With v2-sregTM, we obtain for Rh₅Al₃ in #65 a DOS within ~0.2 eV of EF of 0.545 states/eV per atom.
With M08-HX, we obtain for BeHgPbSe₄ in #5 a calculated band-gap energy of 2.89 eV.
Calculations on KInS in #63 with r2SCAN meta-GGA yield a volume per atom of 28.8 Å³/atom.
Calculations on HfRh₄Cu₂Si in #123 with DFT (PBEsol) yield a softest optical mode frequency at q = 0 (negative if unstable) of 109.7 cm^-1.
Calculations on K₂MoF₆ in #164 with BLYP yield a volume per atom of 16.5 Å³/atom.
With DFT-LDA, we obtain for ScFeGe in I4/mmm (spins ferromagnetic) (remark: doubtful: it includes the strain energy of another functional's geometry) a ΔHf of -0.67 eV atom⁻¹.
Calculations on RbSmO2 in R-3m (+0.75% uniaxial strain along [0001]) with DFT (PBEsol) yield a cell length a of 3.553 Å, a lattice constant c of 19.42 Å, a ρ of 6.285 g cm⁻³, a nearest-neighbor distance averaged over all atoms of 2.495 Å, a shortest bond length from Sm to its first coordination sphere of 2.352 Å and a longest Sm bond length in the first coordination shell of 2.352 Å. Measurements on unstrained RbSmO2 (R-3m) find a = 3.595, c = 19.55 Å (diffraction).
Calculations on HfCrAu₆ in #123 with MACE-MPA-0 (machine-learned potential) (remark: not the ground state) yield a softest optical mode frequency at q = 0 (negative if unstable) of 46.80 cm^-1.
Calculations on Zn2SnSiSb4 in I-4 with PET-OMAD-S (machine-learned potential) yield a C44 of 33.90 GPa, a Hill-averaged Poisson ratio of 0.286, a longitudinal acoustic velocity (polycrystalline average) of 3.933 km/s, a S-wave velocity of the polycrystalline material of 2.153 km/s and a θD from elastic constants of 232.7 K.
Calculations on La₂AsSe in #59 with HSE06 hybrid DFT yield a calculated band-gap energy of 0.00 eV.
With HSE06 hybrid DFT, we obtain for In₈C₄S₂TeSe in #44 a calculated band-gap energy of 0.00 eV.
Calculations on RbY2TlSe4 in P-6m2 (-1% biaxial strain in the (11-20) plane) with HSE06 hybrid DFT yield a calculated band-gap energy of 2.40 eV.
With DFT (PBEsol), we obtain for HgCd₄SSe₄ in #160 (on the lattice of HgZn4SSe4) (remark: doubtful: the gap is so narrow that the bands may be inverted) an average electron effective mass of 0.04 mₑ.
With LDA (VWN), we obtain for InBi in #225 a DOS within ~0.2 eV of EF of 0.664 states/eV per atom and a Fermi-surface average of vF of 10.76 10⁵ m/s.
Calculations on La₂RhCuB₂N₂ in #115 with HSE06 hybrid DFT yield a softest optical mode frequency at q = 0 (negative if unstable) of 112.6 cm^-1.
With MACE-MPA-0 (machine-learned potential), we obtain for 15R-ZnS in #160 (+1.5% shear strain between [1-100] and [11-20]) an E(ε) − E(0) of 0.424 meV/atom and a shear stress of 0.445 GPa.